DFT results

tetragonal lanthanum dicarbide, (110) face, 11.0 Å thick film by r2SCAN → computed bandgap 0.0 eV [measured: bulk LaC2 (I4/mmm): band gap 0 eV (a metal, no gap)]
WMoSi4 (C2/m, monoclinic), (100) face, 3.9 Å thick film by PBE → density of states within about 0.2 eV of the Fermi energy 1.109 states/eV per atom
Cd5HgS3TeSe2 (Pm) by PBE → Te–neighbour distance averaged over the 4 closest atoms 2.816 Å, Se–neighbour distance averaged over the 4 closest atoms 2.691 Å
ZnSnO3 (C2/m), (001) surface, 12.0 Å film by SevenNet-0 (machine-learned potential) → E_surf 0.6 J/m^2